Simulation summary

Compound	Symmetry	Theory	Atomic volume [Å3/atom]	experiment
Al2AsGe4Y3Zn2	R3m, No. 160	DFT (r2SCAN)	21.6	-
Be2Co	P-62m, No. 189	DFT (r2SCAN)	8.9	-
CHf2N	I41/amd, No. 141	DFT (r2SCAN)	12.1	-
C3LaSc3	R3c, No. 161	HSEsol	15.0	-
L21 AlMnRh2	-	DFT (r2SCAN)	13.6	-
magnesium orthostannate	Pbam, No. 55	DFT (r2SCAN)	11.1	-
La2N3NbO3Ti	Pm, No. 6	DFT (r2SCAN)	12.9	-
vanadium nitride	P63/mmc, No. 194	DFT (r2SCAN)	8.4	VN (Fm-3m): volume = 8.79 Å³/atom (diffraction)